First-principles data

Within SevenNet-0 (machine-learned potential), Hf3ZrSe8 in Pmm2 is found to have an arithmetic mean of the Voigt and Reuss shear moduli of 17.19 GPa, a Young's modulus E in the Hill approximation of 48.68 GPa, a Hill-averaged Poisson ratio of 0.416, a longitudinal wave velocity of the polycrystalline aggregate of 4.020 km/s, a transverse sound velocity vt of the polycrystalline aggregate of 1.525 km/s and a Debye temperature from elastic wave velocities of 179.7 K.

LiTlF4 in R-3m was studied in SevenNet-0 (machine-learned potential), where its arithmetic mean of the Voigt and Reuss shear moduli equals 13.80 GPa, its Young's modulus E in the Hill approximation equals 38.39 GPa, its single-crystal elastic constant C11 equals 98.88 GPa, its single-crystal elastic constant C12 equals 61.38 GPa, its single-crystal elastic constant C13 equals 37.75 GPa and its single-crystal elastic constant C33 equals 73.26 GPa.

Within SevenNet-l3i5 (machine-learned potential), zinc-blende SnGe is found to have an arithmetic mean of the Voigt and Reuss shear moduli of 15.55 GPa, a Young's modulus E in the Hill approximation of 42.63 GPa, a single-crystal elastic constant C11 of 73.63 GPa, a single-crystal elastic constant C12 of 45.31 GPa and a single-crystal elastic constant C44 of 16.56 GPa.

As measured, unstrained PbSe (Fm-3m) has a shear modulus of 25.3 GPa (300 K, ultrasonic pulse-echo), a Young's modulus of 65.2 GPa (300 K, from measured sound speeds, ultrasonic pulse-echo) and a C11 of 123.7 GPa (300 K). As measured, unstrained PbSe (cubic, Fm-3m) has a C12 of 19 GPa. As measured, unstrained PbSe (rock salt, Fm-3m) has a C44 of 16.42 GPa (195.8 K) and a Poisson's ratio of 0.29 (ultrasonic sound velocity). PbSe in Fm-3m (at the lattice parameters of PbS) was studied in DFT-PBEsol, where its arithmetic mean of the Voigt and Reuss shear moduli equals 36.01 GPa, its Young's modulus E in the Hill approximation equals 94.24 GPa, its single-crystal elastic constant C11 equals 212.2 GPa, its single-crystal elastic constant C12 equals 16.83 GPa, its single-crystal elastic constant C44 equals 15.65 GPa and its Hill-averaged Poisson ratio equals 0.308.

Within MACE-MPA-0 (machine-learned potential), IrPtCuAl3 in P4mm is found to have an arithmetic mean of the Voigt and Reuss shear moduli of 46.97 GPa, a Young's modulus E in the Hill approximation of 129.9 GPa, a single-crystal elastic constant C11 of 201.1 GPa, a single-crystal elastic constant C12 of 169.1 GPa, a single-crystal elastic constant C13 of 177.6 GPa and a single-crystal elastic constant C33 of 223.9 GPa.

Within SevenNet-l3i5 (machine-learned potential), Li2LuInO4 in I-4m2 is found to have an arithmetic mean of the Voigt and Reuss shear moduli of 44.66 GPa, a Young's modulus E in the Hill approximation of 115.6 GPa, a single-crystal elastic constant C11 of 196.3 GPa, a single-crystal elastic constant C12 of 153.2 GPa, a single-crystal elastic constant C13 of 72.14 GPa and a single-crystal elastic constant C33 of 69.90 GPa.

Within MACE-MPA-0 (machine-learned potential), CoCuNi in P3m1 is found to have an arithmetic mean of the Voigt and Reuss shear moduli of 80.05 GPa, a Young's modulus E in the Hill approximation of 207.9 GPa, a single-crystal elastic constant C11 of 303.8 GPa, a single-crystal elastic constant C12 of 122.8 GPa, a single-crystal elastic constant C13 of 90.76 GPa and a single-crystal elastic constant C33 of 333.1 GPa.

VNbCN in P-6m2 was studied in PET-MAD-S 1.6 (machine-learned potential), where its arithmetic mean of the Voigt and Reuss shear moduli equals 77.92 GPa, its Young's modulus E in the Hill approximation equals 210.5 GPa, its Hill-averaged Poisson ratio equals 0.351, its longitudinal wave velocity of the polycrystalline aggregate equals 7.503 km/s, its transverse sound velocity vt of the polycrystalline aggregate equals 3.598 km/s and its Debye temperature from elastic wave velocities equals 530.3 K.

PbSO4 in Pmn2_1 was studied in SevenNet-0 (machine-learned potential), where its arithmetic mean of the Voigt and Reuss shear moduli equals 16.86 GPa, its Young's modulus E in the Hill approximation equals 44.07 GPa, its Hill-averaged Poisson ratio equals 0.307, its longitudinal wave velocity of the polycrystalline aggregate equals 3.363 km/s, its transverse sound velocity vt of the polycrystalline aggregate equals 1.776 km/s and its Debye temperature from elastic wave velocities equals 236.1 K.

TaNb3C4 in Pm-3m was studied in SevenNet-0 (machine-learned potential), where its arithmetic mean of the Voigt and Reuss shear moduli equals 135.8 GPa, its Young's modulus E in the Hill approximation equals 354.5 GPa, its single-crystal elastic constant C11 equals 605.9 GPa, its single-crystal elastic constant C12 equals 151.9 GPa, its single-crystal elastic constant C44 equals 95.01 GPa and its Hill-averaged Poisson ratio equals 0.305.

Within PET-OMat-S (machine-learned potential), Cd2MgS2Se in P3m1 is found to have an arithmetic mean of the Voigt and Reuss shear moduli of 16.94 GPa, a Young's modulus E in the Hill approximation of 45.66 GPa, a single-crystal elastic constant C11 of 77.23 GPa, a single-crystal elastic constant C12 of 38.63 GPa, a single-crystal elastic constant C13 of 33.37 GPa and a single-crystal elastic constant C33 of 84.42 GPa.

CuRu2P2I2 in F-43m was studied in MACE-MPA-0 (machine-learned potential), where its arithmetic mean of the Voigt and Reuss shear moduli equals 7.21 GPa, its Young's modulus E in the Hill approximation equals 20.75 GPa, its single-crystal elastic constant C11 equals 58.87 GPa, its single-crystal elastic constant C12 equals 55.17 GPa and its single-crystal elastic constant C44 equals 16.23 GPa.